First-principles data

orthorhombic intermetallic Fe8Rh3Pd2Ni3 (Amm2) was studied in MACE-MPA-0 (machine-learned potential), where its shear modulus (Hill average) equals 64.67 GPa, its Young's modulus (Hill average) equals 171.8 GPa, its Poisson's ratio (Hill average) equals 0.328, its longitudinal speed of sound in a polycrystal equals 5.254 km/s, its transverse speed of sound in a polycrystal equals 2.657 km/s and its elastic Debye temperature equals 377.5 K.
BaSrCu2Si2 (P-6m2) was studied in DFT-r2SCAN, where its calculated band gap equals 0.00 eV.
Within DFT-PBEsol, tetragonal ordered PbSn0.5Si0.5Sb2 (I-4) is found to have an energy of formation of 0.13 eV per atom.
SrPbZn2Cl8 (I-4) was studied in DFT-PBEsol (remark: doubtful), where its mean electron mass equals 1.10 electron masses.
Within r2SCAN+SOC, hexagonal yttrium tin carbide (Y2SnC) (P63/mmc) is found to have an energy of formation of -0.72 eV per atom.
hexagonal intermetallic Fe2Pt7 (P-62m) was studied in optPBE-vdW (remark: doubtful: it includes the strain energy of another functional's geometry), where its energy of formation equals -0.10 eV per atom.
MgHg2Zn3Te6 (P3m1) (-1.2% biaxial strain in the (10-10) plane) was studied in DFT-PBEsol, where its volume equals 30.6 Å³ per atom.
Y2VAsO8 (I-4) was studied in SCAN, where its volume equals 11.7 Å³ per atom.
Within DFT-PBEsol, trigonal Pu2O2Se (P-3m1) is found to have a net moment of 2.00 μB per atom.
trigonal vanadium molybdenum tantalum selenide (VMo2TaSe8) (P3m1) was studied in SCAN, where its density of states within about 0.4 eV of the Fermi level equals 0.196 states/eV per atom, its spin polarisation near the Fermi level equals -8.02 % and its largest spin moment on one atom equals 1.163 μB.
TaPt (Pmma) was studied in DFT-r2SCAN, where its bulk modulus equals 264 GPa.
hexagonal yttrium nickel germanide (Y2NiGe3) (P6/mmm) ((11-20) biaxial strain, ε = +3%) was studied in DFT-PBEsol, where its density of states within about 0.4 eV of the Fermi level equals 0.403 states/eV per atom, its energy relative to the unstrained cell equals 18.63 meV/atom and its mean in-plane stress, positive in tension equals 5.070 GPa.
In experiments on unstrained As4S3 (Pnma), the volume is 26.08 Å³/atom (diffraction). Within SevenNet-0+D3(BJ) (machine-learned potential), dimorphite (As4S3) (Pnma) (-0.5% biaxial strain in the (001) plane) (remark: doubtful: it relaxed to a cell whose proportions differ from the given one's by over 8%) is found to have a volume of 24.1 Å³ per atom.
Within r2SCAN+rVV10, orthorhombic tantalum cobalt selenide (TaCoSe5) (Cmcm) is found to have an energy of formation of -0.52 eV per atom.
hexagonal Mo4AuGeC2 (P-6m2) (-1.6% axial strain in the [11-20] direction) was studied in r2SCAN+SOC, where its calculated band gap equals 0.00 eV.
rhombohedral ordered In0.75Al0.25P (R-3m) (+1.5% axial strain in the [0001] direction) was studied in DFT-PBEsol, where its volume equals 19.3 Å³ per atom.
Within HSEsol, triclinic intermetallic Ba8Cu3Pd3Zn2 (P1) is found to have a density of states within about 0.4 eV of the Fermi level of 0.580 states/eV per atom.
Within PET-OMat-S (machine-learned potential), rhombohedral nickel cadmium fluoride (NiCdF6) (R-3) (-2% axial strain in the [0001] direction) is found to have a volume of 13.2 Å³ per atom.
Within DFT-r2SCAN, rhombohedral intermetallic Sc4AgGa2In (R-3m) (pressure: 4 GPa) is found to have a change in volume of -4.339 %.
In experiments on AgZnF3 (Pm-3m), the volume is 11.77 Å³/atom (diffraction). cubic perovskite AgZnF3 was studied in DFT-PBEsol, where its volume equals 12.7 Å³ per atom.
Within vdW-DF2, SrB2MnO6 (R-3) (spins parallel) is found to have a calculated band gap of 1.62 eV.
orthorhombic intermetallic MnRhNiGa (Pmmm) was studied in DFT-r2SCAN, where its orbital moment of the most magnetic element equals 0.008 μB, its Poisson's ratio (Hill average) equals 0.345, its longitudinal speed of sound in a polycrystal equals 5.329 km/s, its transverse speed of sound in a polycrystal equals 2.594 km/s and its elastic Debye temperature equals 368.8 K.
Within DFT-r2SCAN, double perovskite Sr2MgReO6 is found to have a density of states within about 0.2 eV of the Fermi level of 0.338 states/eV per atom, a spin polarisation near the Fermi level of 99.44 % and a largest spin moment on one atom of 0.815 μB.
WPt4Ni3 (I4/mmm) was studied in DFT-HSE06 (remark: doubtful: the average over energy may be far from the value at the Fermi level itself, and can even change the other way), where its density of states within about 0.2 eV of the Fermi level equals 0.592 states/eV per atom.
Within mBJ, tetragonal Au2ScAsSe4 (I-4) is found to have a calculated band gap of 1.02 eV.
Within DFT-HSE06, monoclinic lithium cadmium aluminum telluride (LiCdAlTe3) (Cm) is found to have a calculated smallest direct gap of 2.167 eV.
Within DFT (LDA), SnGeO4 (Cmmm) (+1.2% biaxial strain in the (100) plane) is found to have a calculated smallest direct gap of 0.762 eV.
monoclinic C28H14O6 (P21/c) (pressure: 8 GPa) was studied in HSE06+D3(BJ), where its mean electron mass equals 1.50 electron masses.
Within DFT-HSE06, tetragonal Rb2GeH5F (I4mm) (cell parameters taken from Rb2SiH5F) is found to have a calculated band gap of 2.95 eV.
Within DFT-r2SCAN, tetragonal intermetallic Co4PtAl5 (P4/mmm) ((001) biaxial strain, ε = -1.6%) is found to have a lattice constant a of 2.759 Å, a lattice constant c of 15.35 Å, a density of 8.040 g/cm³, a mean distance to the nearest neighbour of 2.459 Å, a shortest distance from Pt to its first shell of neighbours of 2.683 Å and a longest distance from Pt to its first shell of neighbours of 2.759 Å.
Experimentally, Co (phase not stated) has a band gap of 0 eV (a metal, no gap). cubic Co (Pm-3n) was studied in PBEsol+SOC, where its calculated band gap equals 0.00 eV.
Experiment gives unstrained ZnGeN2 (Pna21) a volume of 11.40 Å³/atom (diffraction). β-NaFeO2-type ZnGeN2 (+1.5% axial strain in the [100] direction) was studied in DFT-r2SCAN, where its volume equals 11.5 Å³ per atom.